DFT results

Calculations on LiCl·6H₂O (P-4) with r2SCAN+D3 yield a density of 1.57 g/cc.

Calculations on Fe₆Mn₄O₁₂Se (I-43m) with r2SCAN+U yield a magnetic moment of 0.00 μ_B/atom.

Calculations on rock-salt dysprosium monosulfide with r2SCAN+rVV10 yield a density of 7.82 g/cc and a density of states at the Fermi energy of 0.41 per eV per atom.

Calculations on NbSiTa₃Te₄ (Pbam) with r2SCAN+rVV10 yield a ΔHf of -0.61 eV per atom.

With DFT-r2SCAN, we obtain for BeEuN₄Si₂ (P-62c) (remark: the magnetic order is undecided) a magnetic moment of 0.88 μ_B/atom.

In the lab, Cu2HgI4 (I-42m) shows a volume of 32.45 Å³/atom (diffraction). With DFT-PBE, we obtain for tetragonal copper(I) tetraiodomercurate(II) a mean atomic volume of 34.9 Å3/atom.

With DFT-r2SCAN, we obtain for RbNa5O3 (P4/nmm) a computed band gap of 2.30 eV.

With r2SCAN+rVV10, we obtain for AcCl₆Lu (Pmma) a magnetic moment of 0.00 μ_B/atom.

Calculations on CrO₃V (R-3) with r2SCAN+U yield a maximum local magnetic moment of 2.41 μB, a magnetization of 0.00 T and an energy of the lowest non-ferromagnetic order relative to the ferromagnetic state of -22 meV per magnetic atom.

Calculations on MgO₃V₂ (P6₃/mcm) with r2SCAN+U yield a maximum local magnetic moment of 2.14 μB, a magnetization of 0.00 T and an energy of the lowest non-ferromagnetic order relative to the ferromagnetic state of -485 meV per magnetic atom.

Calculations on AsClO₃Pb₂ (R3) with HSE06+D3 yield a magnetic moment of 0.00 μ_B/atom.

Calculations on O₄PtRh (I4₁md) with DFT-r2SCAN (remark: the magnetic order is undecided) yield a magnetic moment of 0.14 μ_B/atom.

With r2SCAN+rVV10, we obtain for As₂Fr₂Zr (Ibam) a density of 5.58 g/cc and an energy relative to the most stable decomposition products of -25 meV atom⁻¹.

Calculations on AlBeO₆Re (P2₁) with r2SCAN+rVV10 yield a magnetic moment of 0.00 μ_B/atom.

With DFT-r2SCAN, we obtain for Al₂LuPt (Cmcm) a density of 9.69 g/cc, an E_coh of 5.36 eV per atom and a density of states at the Fermi energy of 0.33 per eV per atom.

With DFT-r2SCAN, we obtain for Hf₃IrMn₂ (P-3m1) (element: H) an avg. E_bind of H inserted into the host of 0.29 eV.

Measurements on LuAgTe2 (trigonal, CuScS2 type, P3m1) find a density of 8.06 g/cm³ (X-ray). With r2SCAN+rVV10, we obtain for LuAgTe2 (R-3m) a density of 7.97 g/cc, an energy relative to the most stable decomposition products of 61 meV atom⁻¹ and an E_coh of 4.11 eV per atom.

In experiments on B2CsO6Ta (Pmn21), the volume is 14.41 Å³/atom (diffraction). With r2SCAN+rVV10, we obtain for B₂CsO₆Ta (Pmn2₁) a mean atomic volume of 14.4 Å3/atom.

With DFT-r2SCAN, we obtain for N₂TaU (Pnma) a mean atomic volume of 12.7 Å3/atom.

Calculations on CsTl4Br5 (P4/mmm) with r2SCAN+rVV10 yield a density of 6.96 g/cc, an energy relative to the most stable decomposition products of 9 meV atom⁻¹ and an E_coh of 2.93 eV per atom.

Calculations on Ni6Si2B (P-62m) with DFT-r2SCAN yield a density of 7.73 g/cc, an E_coh of 5.29 eV per atom and a density of states at the Fermi energy of 0.414 per eV per atom.

As measured, SnSe (Pnma) has a formation enthalpy of -86.4 kJ/mol. With DFT-r2SCAN, we obtain for SnSe (tin selenide) (Immm) a ΔHf of -0.29 eV per atom.

With DFT-r2SCAN, we obtain for CuF₆NaV (Pc) a ΔHf of -2.72 eV per atom.

With r2SCAN+U, we obtain for Li₂MnNiO₄ (P2/c) a ΔHf of -1.92 eV per atom.

With r2SCAN+U, we obtain for KCoMn2O6 (Cmcm) a ΔHf of -1.81 eV per atom.

Calculations on Hf₂OSe₃ (P-3m1) with r2SCAN+rVV10 yield a ΔHf of -2.08 eV per atom.

Calculations on AgAlGd (P-62m) with DFT-r2SCAN yield a ΔHf of -0.41 eV per atom.

Calculations on LiPbGaF6 (P-31c) with DFT-r2SCAN yield a mean atomic volume of 13.5 Å3/atom.

With DFT-r2SCAN, we obtain for RbK3O2 (P4/nmm) a mean atomic volume of 22.5 Å3/atom.

With DFT-r2SCAN, we obtain for EuOs2B2 (Fddd) a mean atomic volume of 15.0 Å3/atom.

With DFT-r2SCAN, we obtain for CsKN₄Tc₂ (I-4) a magnetic moment of 0.00 μ_B/atom.

With DFT-PBE, we obtain for Hf₂N₄Zr (R-3m) a density of 9.77 g/cc, an energy relative to the most stable decomposition products of 63 meV atom⁻¹ and an E_coh of 7.24 eV per atom.